Computed values

## BiFeO3 in P4mm, +0.8% biaxial strain in the (001) plane
rev-vdW-DF2 results
volume: 13 Å³ per atom
measured: unstrained BiFeO3 (R3c): volume = 12.36 Å³/atom (296 K, diffraction)

## RuCuAl4 in P4/nmm, +1% biaxial strain in the (001) plane
PBE results
volume: 17 Å³ per atom

## ordered WSe1.5Te0.5 in P3m1, #156, (0001) plane strained biaxially by +2%
PBE+D3(BJ) results
volume: 22 Å³ per atom

## rock-salt germanium(II) sulfide in Fm-3m, #225
MS2 results
volume: 19 Å³ per atom
measured: GeS (Pnma): volume = 20.54 Å³/atom (diffraction)